Computed values

[r2SCAN] rubidium lithium thorium oxide Rb₂Li₂ThO₄ (C2/m), +0.75% equibiaxial strain in (010): cell parameter a = 12.88 Å, b lattice parameter = 3.616 Å, unit cell dimension c = 6.787 Å, ρ_calc = 5.429 g/cm3, mean nearest-neighbour distance = 2.228 Å, minimum first-shell distance around O = 1.945 Å
[r2SCAN] barium indium oxide BaInO₃ (Pm3̄m): cell parameter a = 4.219 Å, ρ_calc = 6.639 g/cm3, mean nearest-neighbour distance = 2.284 Å, average distance from Ba to its 12 nearest neighbors = 2.983 Å
[HSE06] lanthanum indium oxide LaInO₃ (P6₃/mmc), +2.4% equibiaxial strain in (0001): cell parameter a = 3.915 Å, unit cell dimension c = 12.00 Å, ρ_calc = 6.293 g/cm3, mean nearest-neighbour distance = 2.172 Å, minimum first-shell distance around In = 2.050 Å, longest In bond length in the first coordination shell = 2.260 Å
[r2SCAN] molybdenum arsenide MoAs₂ (C2/m), +1.6% equibiaxial strain in (001): cell parameter a = 9.214 Å, b lattice parameter = 3.379 Å, unit cell dimension c = 7.699 Å, ρ_calc = 7.849 g/cm3, mean nearest-neighbour distance = 2.570 Å, minimum first-shell distance around As = 2.480 Å; vs lab value: MoAs2 (C2/m): a = 9.064, b = 3.295, c = 7.715 Å (on the paper's own axes)
[PBEsol] high-temperature LaBO₃: cell parameter a = 4.154 Å, b lattice parameter = 5.062 Å, unit cell dimension c = 6.277 Å, ρ_calc = 5.223 g/cm3, mean nearest-neighbour distance = 1.580 Å, angle between the a and c axes of the conventional cell = 107.7 deg; vs lab value: a = 6.348, b = 5.084, c = 4.186 Å (diffraction, on the paper's own axes), density 5.06 g/cm³ (high-temperature monoclinic, directly measured density)
[r2SCAN] AlSiCN (P3m1): cell parameter a = 3.089 Å, unit cell dimension c = 5.020 Å, ρ_calc = 3.245 g/cm3, mean nearest-neighbour distance = 1.846 Å
[PBEsol] Co-Pt-Ni compound CoPt₂Ni (P1̄): cell parameter a = 2.672 Å, b lattice parameter = 4.492 Å, unit cell dimension c = 4.637 Å, ρ_calc = 16.15 g/cm3, mean nearest-neighbour distance = 2.611 Å, average distance from Ni to its 12 nearest neighbors = 2.644 Å
[PBEsol] gadolinium scandium oxide GdScO₂ (R3̄m): cell parameter a = 3.599 Å, unit cell dimension c = 18.15 Å, ρ_calc = 5.730 g/cm3, mean nearest-neighbour distance = 2.072 Å, minimum first-shell distance around Gd = 2.322 Å, longest Gd bond length in the first coordination shell = 2.322 Å
[r2SCAN] SnGa₄Sb₂Se (I4̄2m): cell parameter a = 6.060 Å, unit cell dimension c = 12.15 Å, ρ_calc = 5.361 g/cm3, mean nearest-neighbour distance = 2.609 Å
[r2SCAN] In₃P₂As (P3̄m1), uniaxial strain ∥ [0001]: -1%: cell parameter a = 3.932 Å, unit cell dimension c = 9.585 Å, ρ_calc = 6.228 g/cm3, mean nearest-neighbour distance = 2.756 Å, minimum first-shell distance around P = 2.735 Å, longest P bond length in the first coordination shell = 2.762 Å
[r2SCAN] barium gold gallium germanide BaAu₂GaGe (F222): cell parameter a = 6.536 Å, b lattice parameter = 6.540 Å, unit cell dimension c = 10.84 Å, ρ_calc = 9.656 g/cm3, mean nearest-neighbour distance = 2.816 Å, average distance from Ga to its 4 nearest neighbors = 2.630 Å
[PBEsol] ordered Sn₀.₅Ge₀.₅Se₀.₅Te₀.₅ (P4mm), P = 3 GPa: cell parameter a = 4.121 Å, unit cell dimension c = 6.009 Å, ρ_calc = 6.476 g/cm3, mean nearest-neighbour distance = 2.749 Å, minimum first-shell distance around Ge = 2.575 Å, longest Ge bond length in the first coordination shell = 2.575 Å